{"formula": "Ga5RhZr3", "sg": "P-62m, No. 189", "xc": "PBEsol", "elastic constant C33 [GPa]": 218.2, "elastic constant C44 [GPa]": 109.5, "Poisson's ratio (Hill average)": 0.271, "longitudinal speed of sound in a polycrystal [km/s]": 5.488, "transverse speed of sound in a polycrystal [km/s]": 3.077, "elastic Debye temperature [K]": 397.7}
{"formula": "CdSe", "sg": "C2, No. 5", "measured": "CdSe (P63mc): volume 28.05 Å³/atom (diffraction)", "xc": "PBEsol", "volume [Å³/atom]": 24.9}
{"formula": "BaO", "case": "(10-10) surface slab, about 8 Å thick, with Pb for the outermost Ba", "xc": "PBEsol+SOC", "calculated smallest direct gap [eV]": 1.240}
{"formula": "SnNi7", "sg": "Fm-3m, No. 225", "case": "neutral Ni-on-Sn antisite defect, 32-atom cell", "xc": "r²SCAN", "density of states within about 0.4 eV of the Fermi level [states/eV per atom]": 1.035, "spin polarisation near the Fermi level [%]": -66.84, "net spin moment of the cell [μB]": 18.28, "largest spin moment on one atom [μB]": 0.948}
{"formula": "zinc blende GaN", "case": "substitutional Cr on the Ga site, 6.25% Cr", "xc": "mBEEF", "net spin moment of the cell [μB]": 2.926, "largest spin moment on one atom [μB]": 2.790}
{"formula": "Al2Pt5Mg (100) surface", "sg": "I4/mmm, No. 139", "case": "10.0 Å film", "xc": "PBEsol", "work function [eV]": 4.79}
{"formula": "OsKOCl4", "sg": "C2/m, No. 12", "case": "free-standing 2D crystal, 1 layer", "xc": "vdW-DF2", "remark": "doubtful: it includes the strain energy of another functional's geometry", "energy of formation [eV/atom]": -1.26}
{"formula": "PdSrF6", "sg": "R-3, No. 148", "case": "substitutional S on the F site, 1 in 24", "xc": "MS-B86bl", "net spin moment of the cell [μB]": 1.001, "largest spin moment on one atom [μB]": 0.541}
{"formula": "MoV8 (100) surface", "sg": "I4/mmm, No. 139", "case": "8.9 Å film", "xc": "r2SCAN+SOC", "density of states within about 0.2 eV of the Fermi level [states/eV per atom]": 1.093}
{"formula": "CaMg2ZnN", "sg": "P4/mmm", "xc": "HSE12s", "density of states within about 0.4 eV of the Fermi level [states/eV per atom]": 0.386, "shear modulus (Hill average) [GPa]": 41.54, "Young's modulus (Hill average) [GPa]": 102.4, "highest zone-centre vibration of the computed cell [cm⁻¹]": 425.1, "Poisson's ratio (Hill average)": 0.233, "longitudinal speed of sound in a polycrystal [km/s]": 6.221}
{"formula": "BaMg5Ga2", "sg": "Immm", "case": "(010) surface, 12.2 Å film", "xc": "mBEEF", "remark": "doubtful: it includes the strain energy of another functional's geometry", "surface energy [J/m2]": 0.71}
{"formula": "hexagonal VB2", "case": "substitutional N on the B site, 1 in 16", "xc": "MACE-MPA-0 (machine-learned potential)", "substitution energy [eV]": 1.84}
{"formula": "Cs2RbGaF6", "sg": "Fm-3m", "case": "(110) surface, 9.7 Å film", "xc": "r²SCAN", "ionization energy [eV]": 7.39}
{"formula": "Zn4Mg4S3O2SeTe2", "sg": "Pmm2, No. 25", "xc": "r²SCAN", "density [g/cm³]": 4.081, "mean distance to the nearest neighbour [Å]": 2.261, "lattice constant a [Å]": 3.928, "lattice constant b [Å]": 7.804, "lattice constant c [Å]": 10.90, "mean distance from Zn to its nearest neighbour [Å]": 2.075}
{"formula": "L12 SnPd3", "case": "substitutional Ca on the Pd site, 1 in 24", "xc": "SCAN+rVV10", "remark": "doubtful", "substitution energy [eV]": -0.11}
{"formula": "SnLaSe", "sg": "I4/mmm, No. 139", "xc": "HSE06", "density of states within about 0.2 eV of the Fermi level [states/eV per atom]": 0.376}